Simulation summary

We ran PBEsol on La2AlAs3 (#187) and found that its electronic DOS in a window of about ±0.2 eV centered on the Fermi energy is 0.507 states/eV per atom. We ran rev-vdW-DF2 on BaTaO3 (#221) (+2% biaxial strain in the (111) plane, other dimensions held) and found that its electronic DOS in a window of about ±0.2 eV centered on the Fermi energy is 0.248 states/eV per atom, its ΔE vs. the undeformed cell is 14.07 meV/atom and its average in-plane stress (tensile positive) is 7.789 GPa. When ZnPb (#187) is calculated with LDA+SOC, the electronic DOS in a window of about ±0.2 eV centered on the Fermi energy is 0.404 states/eV per atom. We ran PBE on Ba2AgAuP2 (#187) (remark: doubtful) and found that its electronic DOS in a window of about ±0.2 eV centered on the Fermi energy is 0.067 states/eV per atom. We ran PBE on Ta2Nb3N5 (#166) (at 10 GPa) and found that its electronic DOS in a window of about ±0.2 eV centered on the Fermi energy is 0.443 states/eV per atom. We ran AM05 on NbMo3 (#166) and found that its electronic DOS in a window of about ±0.2 eV centered on the Fermi energy is 0.484 states/eV per atom and its avg. Fermi velocity v_F is 7.486 10⁵ m/s. When Rh3Pb2Se2 (R-3m) (at 2 GPa) is calculated with PBEsol, the electronic DOS in a window of about ±0.2 eV centered on the Fermi energy is 0.464 states/eV per atom and the melting point is 1131 K. Experimentally, Rh3Pb2Se2 (R-3m) at ambient pressure has a melting point of 1121 K (powder, DTA peak in sealed silica ampoule). When Ga2NAs (#156) is calculated with r2SCAN, the electronic DOS in a window of about ±0.2 eV centered on the Fermi energy is 0.114 states/eV per atom.